Computed values

We ran a hybrid's calculation of manganese's light (HSE06 ΔSCF on r2SCAN+U's structure, scaled to measurement) on NbInZn₂O₆ (space group R3) (ion: Mn4+) and found that its E(²E) of Mn⁴⁺ is 1.87 eV.
We ran a hybrid's calculation of manganese's light (HSE06 ΔSCF on r2SCAN+U's structure, scaled to measurement) on pyrochlore lanthanum dititanate and found that its E(²E) of Mn⁴⁺ is 1.90 eV.
We ran a hybrid's calculation of manganese's light (HSE06 ΔSCF on r2SCAN+U's structure, scaled to measurement) on Ra₃NaSbO₆ (space group R3̄c) (ion: Mn4+) and found that its E(²E) of Mn⁴⁺ is 1.89 eV.
We ran a hybrid's calculation of manganese's light (HSE06 ΔSCF on r2SCAN+U's structure, scaled to measurement) on AlInMgO₄ (space group P2/m) and found that its E(²E) of Mn⁴⁺ is 1.96 eV.